Formula & Space group & Method & Average volume per atom [Å^3/atom] & lab value \\
\hline
B2 ScRu & Pm-3m & HSE06 hybrid DFT & 16 & volume = 16.43 Å³/atom (diffraction) \\
NaAsS2 & P21/c & revTPSS & 24 & volume = 23.00 Å³/atom (diffraction) \\
δ-Y2S3 & P21/m & r2SCAN meta-GGA & 24 & volume = 23.57 Å³/atom (293 K, diffraction) \\
RbScSe$_{2}$O$_{6}$ & P6$_{3}$mc & DFT-LDA & 15 & volume = 16.57 Å³/atom (298 K, diffraction) \\
iron(II) pyroborate & P$\bar{1}$ & DFT (PBE) & 10 & - \\
Bi$_{2}$Ca & Cmcm & BEEF-vdW & 33 & volume = 30.82 Å³/atom (diffraction) \\
phenakite-type dilithium tetrafluoroberyllate & - & vdW-DF-cx & 11 & volume = 10.82 Å³/atom (diffraction) \\
half-Heusler CdLiP & F$\bar{4}$3m & optB88-vdW & 19 & - \\
monoclinic thallium gallium selenide & - & DFT (PBEsol) & 28 & volume = 28.00 Å³/atom (diffraction) \\
Cu$_{2}$SrO$_{2}$ & I4$_{1}$/amd & vdW-DF-cx & 14 & - \\
LiCa3OsO6 & R-3c & r2SCAN0 & 12 & volume = 12.17 Å³/atom (290 K, diffraction) \\
perovskite neodymium scandium oxide & - & vdW-DF-cx & 13 & volume = 12.91 Å³/atom (diffraction) \\
orthorhombic BaI2 & Pnma & r2SCAN meta-GGA & 43 & volume = 42.18 Å³/atom (diffraction) \\
cubic BaF2 & Fm-3m & PET-MAD (a learned potential that was trained on r2SCAN), at its own relaxed structure and not DFT's & 20 & volume = 19.86 Å³/atom (diffraction) \\
tungsten(IV) chloride & C2/m & r2SCAN meta-GGA & 25 & - \\
Fe$_{2}$BaSe$_{3}$ & Pnma & revPBE+D3 & 23 & volume = 25.21 Å³/atom (300 K, diffraction) \\
beta′-AlTiNi$_{2}$ & - & MACE-MPA-0 (a learned potential that was trained on PBE), at its own relaxed structure and not DFT's & 13 & - \\
Co2B & I4/mcm & r2SCAN meta-GGA & 9 & volume = 8.85 Å³/atom (diffraction) \\
Ti3O5(OH)2 & C2/m & revTPSS & 12 & volume = 11.31 Å³/atom (300 K, diffraction) \\
SbF3 & Ama2 & vdW-DF3-opt2 & 16 & volume = 16.76 Å³/atom (diffraction) \\
rock-salt argentous fluoride & Fm$\bar{3}$m & PET-OMATPES (a learned potential that was trained on r2SCAN), at its own relaxed structure and not DFT's & 15 & volume = 14.89 Å³/atom (diffraction) \\
rock-salt strontium monoxide & - & revTPSS & 17 & volume = 17.18 Å³/atom (diffraction) \\
Al$_{5}$Co$_{2}$ & P6$_{3}$/mmc & revTPSS & 13 & volume = 13.67 Å³/atom (diffraction) \\
monazite cerous phosphate & - & vdW-DF3-opt2 & 13 & volume = 12.50 Å³/atom (diffraction) \\